Calculated properties

At the LDA level, B2 CsCl (+1.5% biaxial strain in the (001) plane) (remark: without LO-TO splitting) shows a top zone-centre optical mode of 106 1/cm. Measurements on CsCl (Pm-3m) find a highest zone-centre phonon of 101 cm⁻¹ (film, far-infrared transmission).
According to SevenNet-0 (machine-learned potential), ordered Ge0.375Si0.625 (space group Amm2, orthorhombic) (-2% biaxial strain in the (100) plane) (remark: without LO-TO splitting) has a top zone-centre optical mode of 395 1/cm.
At the GFN1-xTB (tight binding) level, BN (space group P-6m2) (+4.5% biaxial strain in the (0001) plane, other dimensions held) (remark: without LO-TO splitting) shows a top zone-centre optical mode of 1008 1/cm. Measurements on unstrained BN (hexagonal, AA' stacking, P63/mmc) find a highest zone-centre phonon of 1366 cm⁻¹ (Raman spectroscopy).
According to PBE+D3(BJ), beta-HfNCl (+2.4% biaxial strain in the (0001) plane, other dimensions held) (remark: without LO-TO splitting) has a top zone-centre optical mode of 621 1/cm. Measurements on unstrained HfNCl (R-3m) find a highest zone-centre phonon of 633 cm⁻¹ (Raman spectroscopy).
According to PET-OMAD-S+D3(BJ) (machine-learned potential), PbZn4Se5 (space group R3m) (remark: without LO-TO splitting) has a top zone-centre optical mode of 240 1/cm.
At the PBE+D3(BJ) level, PbSiSb2 (space group R3m) (remark: without LO-TO splitting) shows a top zone-centre optical mode of 368 1/cm.
According to PBEsol, wurtzite AlN (space group P63mc) (at 10 GPa) (remark: without LO-TO splitting) has a top zone-centre optical mode of 753 1/cm. Experimentally, AlN (F-43m) has a highest zone-centre phonon of 646 cm⁻¹ (film, infrared spectroscopic ellipsometry).
At the GFN1-xTB (tight binding) level, ordered AlP0.5As0.5 (space group R3m, rhombohedral) (remark: without LO-TO splitting) shows a top zone-centre optical mode of 393 1/cm.